With PBEsol, we obtain for a V_N[0] center (next to 2 Si) in ZrSi4GeN8 (space group I-4, no. 82) (relative to the pure elements, supercell of 28 atoms) (remark: doubtful: it includes the strain energy of another functional's geometry) a formation energy of 3.2 eV.
With PBE, we obtain for ZrN (space group P63/mmc, no. 194) a D(E) averaged from about 0.4 eV below to about 0.4 eV above E_F of 0.273 states/eV per atom.
Calculations on the (001) face of orthorhombic NiSi (space group Pnma, no. 62) (5.5 Å thick layer) with PBE (remark: doubtful: it includes the strain energy of another functional's geometry) yield a surface energy σ of 1.9 J m-2.
Calculations on a N_S center in Ga4TeSe2S (space group P3m1, no. 156) (1 of 4 replaced) with PBE+D3 (remark: doubtful) yield a total magnetic moment per cell of 0.220 μB and a maximum local spin moment of 0.060 μB.
With LDA, we obtain for a 2D slab of 3R-MoS2 (space group R3m, no. 160) (layer count 2) (remark: doubtful) an E_vac − E_VBM of 5.5 eV. Experiment gives MoS2 (2H monolayer, P63/mmc) an ionisation energy of 6.02 eV (monolayer, UPS).
Calculations on a V_Se[0] center (site 3 of 3) in In4Se3S (space group P3m1, no. 156) (relative to the pure elements, supercell of 32 atoms) with r²SCAN+D3(BJ) yield a formation energy of 2.6 eV.
With PBEsol, we obtain for WSiC2 (space group R3m, no. 160) (remark: doubtful: it includes the strain energy of another functional's geometry) an E_form of 0.3 eV per atom.
With PET-OMat-S (machine-learned potential), we obtain for Sc2AlIn3N6 (space group P2/m, no. 10) an isotropic shear modulus μ (Hill approximation) of 103.1 GPa, an aggregate Young's modulus Y (VRH) of 258.6 GPa, a maximum phonon frequency at Γ (simulation cell) of 606.6 cm^-1, a Poisson's ratio ν_H in the Hill approximation of 0.253, a longitudinal sound velocity v_l (polycrystalline) of 6.989 km s⁻¹ and a polycrystalline transverse sound velocity of 4.016 km s⁻¹.
Calculations on an Al_Zn center (site 1 of 5) in MgZn5O6 (space group Cm, no. 8) (1 of 15 replaced) with r²SCAN yield an a of 11.82 Å, a length of lattice vector b of 3.243 Å, a unit cell dimension c of 7.643 Å, an average distance from the impurity site to the 4 nearest atoms of 1.794 Å and a relative change in volume per atom of 0.015 %.
With PBEsol, we obtain for GeSb2Se2Te2 (space group R-3m, no. 166) a mean atomic volume of 26 Å^3/atom.
With PBE, we obtain for the (100) face of HfZrO4 (space group Pmmn, no. 59) (5.4 Å thick layer) an E_vac − E_VBM of 4.9 eV.
Calculations on Zn5S4Te (space group I-4m2, no. 119) with PBEsol yield an E_form of -0.7 eV per atom.
Calculations on Ga4ScAl3P8 (space group Fmm2, no. 42) with PET-MAD-S 1.6 (machine-learned potential) yield a mean atomic volume of 21 Å^3/atom.
Calculations on a V_W[0] center in WGeSi (space group C2/m, no. 12) (periodic cell with 36 atoms) with PBE yield a D(E) averaged from about 0.4 eV below to about 0.4 eV above E_F of 0.178 states/eV per atom.
With r²SCAN, we obtain for the (110) face of LiCrRu2 (space group Fm-3m, no. 225) (6.2 Å thick layer) (remark: doubtful) a work function φ of 4.0 eV.
Calculations on the (010) face of In2GaSb3 (space group Imm2, no. 44) (6.8 Å thick layer) with HSE03 yield an EA of 4.3 eV.
With PBEsol, we obtain for a V_P[0] center (next to 3 Al and 1 In) in CuPt-type InAlP2 (periodic cell with 28 atoms) a mean outward relaxation of the nearest neighbours around the defect of -0.136 Å and a max. displacement of host atoms of 0.883 Å.
Calculations on an Al_In center in InSb (space group P3m1, no. 156) (1 of 18 replaced) with PBEsol yield an a of 4.586 Å, a unit cell dimension c of 7.554 Å, an average distance from the impurity site to the 4 nearest atoms of 2.699 Å and a relative change in volume per atom of -0.959 %.
With PBEsol, we obtain for the (11-20) face of Ge3C (space group P63mc, no. 186) (3.7 Å thick layer) an E_vac − E_VBM of 4.1 eV.
With PBEsol, we obtain for a (110) film of Co (about 9 Å thick, with Fe for the outermost Co) a work function φ of 4.1 eV.
With optB88-vdW, we obtain for a Cu_i[0] center in rock-salt SnTe (32-atom supercell, Te-rich conditions) a formation energy of 1.2 eV.
Calculations on K3SbO4 (space group P2/c) with HSE06@PBE yield a calculated maximum gap around the Fermi energy of 3.717 eV and a calculated HOMO-LUMO energy gap ΔE_HL of 3.717 eV.
With PBE, we obtain for the (11-20) face of CoCuSi4 (space group R-3m, no. 166) (7.8 Å thick layer) a surface energy σ of 1.1 J m-2.
Calculations on TaNbC2 (space group P-6m2, no. 187) with PBE yield a bulk modulus of 308 GPa.
With PBE, we obtain for TiSnO4 (space group Cmmm, no. 65) (remark: doubtful: it includes the strain energy of another functional's geometry) an E_form of -2.3 eV per atom.
Calculations on the (11-20) face of NiAgIn3 (space group P3m1, no. 156) (9.3 Å thick layer) with PBEsol (remark: doubtful: it includes the strain energy of another functional's geometry) yield a surface energy σ of 0.8 J m-2.
Calculations on Ga2AlInS6 (space group R3, no. 146) with PET-MAD-S 1.6 (machine-learned potential) yield an E_form of -0.8 eV per atom.
With HSE06, we obtain for a V_Si[0] center (site 2 of 2) in Sn3GeSi2N8 (space group Pm, no. 6) (periodic cell with 28 atoms) a calculated HOMO-LUMO energy gap ΔE_HL of 0.148 eV, a total magnetic moment per cell of 4 μB and a maximum local spin moment of 0.652 μB.
Calculations on the (111) face of fluorite CdF2 (space group Fm-3m, no. 225) (19.0 Å thick layer) with r²SCAN yield an E_vac − E_VBM of 8.6 eV. In experiments on CdF2 (Fm-3m), the ionisation energy is 11.7 eV (photoemission threshold, Ar-sputtered and annealed surface, UPS).
With PBE, we obtain for a (0001) film of CoCu2 (about 13 Å thick ({111} on the underlying cubic axes), with Au for the outermost Cu) a total magnetic moment per atom of 0.6 μB per atom.
Calculations on Ni2SeTe (space group P4mm, no. 99) with SevenNet-l3i5 (machine-learned potential) (remark: doubtful: it includes the strain energy of another functional's geometry) yield an E_form of -0.2 eV per atom.
Calculations on the (110) face of MoB4 (space group Immm, no. 71) (5.1 Å thick layer) with rev-vdW-DF2 yield a D(E) averaged from about 0.2 eV below to about 0.2 eV above E_F of 0.394 states/eV per atom.